- MgAl2PbO6 (P4/mmm, No. 123), at 1.5 GPa: PET-OMat-S (machine-learned potential) V/N 10.5 Å³/atom
- Li2NbAsO6 (R3, No. 146): SevenNet-l3i5 (machine-learned potential) V/N 10.8 Å³/atom
- trechmannite (AgAsS2): PET-MAD-S 1.6 (machine-learned potential) V/N 22.3 Å³/atom; vs expt.: volume 21.44 Å³/atom (diffraction)
- AlBN2 (P3m1, No. 156): DFT (PBEsol) V/N 8.2 Å³/atom
- Mg2CdHgTe4 (Cm), -0.75% biaxial strain in the (001) plane: RPBE V/N 36.9 Å³/atom
- YScAlN3 (P21): SevenNet-l3i5 (machine-learned potential) V/N 14.0 Å³/atom
- Mg2HgZnO4 (P4/mmm, No. 123): r2SCAN meta-GGA V/N 11.2 Å³/atom
- RuB4 (Pnnm), -2.4% uniaxial strain along [100]: DFT (PBE) V/N 8.2 Å³/atom
- Ge2SiN4 (P21/m, No. 11): DFT (PBE) V/N 12.1 Å³/atom
- MgZn7O8 (R3m), -1.5% biaxial strain in the (10-10) plane: DFT (PBE) V/N 12.2 Å³/atom
- Na5LiS6 (Amm2, No. 38): WC V/N 21.5 Å³/atom
- Ba2PbSn3O9 (P4/mmm, No. 123): SevenNet-0 (machine-learned potential) V/N 14.5 Å³/atom
- Ga2Al3SbAs4 (I-4m2, No. 119): PET-OMat-S (machine-learned potential) V/N 24.9 Å³/atom
- InAlP2 (P-4m2, No. 115): RPBE V/N 24.1 Å³/atom
- YC3O6H3 (R3m, No. 160): PET-OMat-S (machine-learned potential) V/N 9.8 Å³/atom
- GaAlNAs (P3m1, No. 156): DFT-LDA V/N 15.8 Å³/atom
- PdTe2 (P-3m1, No. 164), -0.8% biaxial strain in the (0001) plane: DFT (PBEsol) V/N 23.7 Å³/atom; vs expt.: unstrained PdTe2 (P-3m1): volume 23.90 Å³/atom (113 K, diffraction)
- TiO2 (P3221, No. 154), -0.75% biaxial strain in the (0001) plane: DFT (PBEsol) V/N 19.6 Å³/atom; vs expt.: unstrained TiO2 (P42/mnm): volume 10.41 Å³/atom (diffraction)
- alpha-Ga2O3 (R-3c, No. 167), -1.6% biaxial strain in the (0001) plane: GFN1-xTB (tight binding) V/N 10.2 Å³/atom; vs expt.: unstrained Ga2O3 (C2/m): volume 10.44 Å³/atom (273 K, diffraction)
- K3MoF6 (Fm-3m): r2SCAN meta-GGA V/N 18.2 Å³/atom
- YAlAs2 (P4/mmm, No. 123): PET-OMat-S (machine-learned potential) V/N 22.6 Å³/atom
- hexagonal GdH3O3, -0.5% biaxial strain in the (0001) plane: MACE-MPA-0 (machine-learned potential) V/N 9.1 Å³/atom; vs expt.: unstrained GdH3O3 (P63/m): volume 9.00 Å³/atom (diffraction)
- Hf4Pb4C5Ge3 (P3m1, No. 156): rev-vdW-DF2 V/N 20.9 Å³/atom
- Au2In3Sn (R3m, No. 160): DFT (PBEsol) V/N 23.7 Å³/atom
- Mg3Cd2O5 (I4/mmm, No. 139): PBEsol+U V/N 11.2 Å³/atom
- Ba3Si6N2O12 (P-3, No. 147), +1% uniaxial strain along [1-100]: DFT (PBEsol) V/N 13.7 Å³/atom
- 3R-WSe2 (R3m, No. 160): r²SCAN+rVV10 V/N 20.7 Å³/atom; vs expt.: WSe2 (P63/mmc): volume 20.15 Å³/atom (diffraction)
- InAg3O2 (Cmme, No. 67), at 8 GPa: r2SCAN meta-GGA V/N 15.7 Å³/atom
- SrMn3Pt4O12 (Im-3, No. 204): PBE+U V/N 11.7 Å³/atom
- BC8 C: PET-MAD-S 1.6 (machine-learned potential) V/N 5.6 Å³/atom; vs expt.: C (Fd-3m): volume 5.67 Å³/atom (313 K, diffraction)
- wolframite-type ScTaO4 (P2/c): SevenNet-0+D3(BJ) (machine-learned potential) V/N 11.8 Å³/atom
- hcp Fe (P63/mmc), +1.5% biaxial strain in the (10-10) plane: EAM (force field) V/N 11.4 Å³/atom; vs expt.: unstrained Fe (Im-3m): volume 11.84 Å³/atom (diffraction)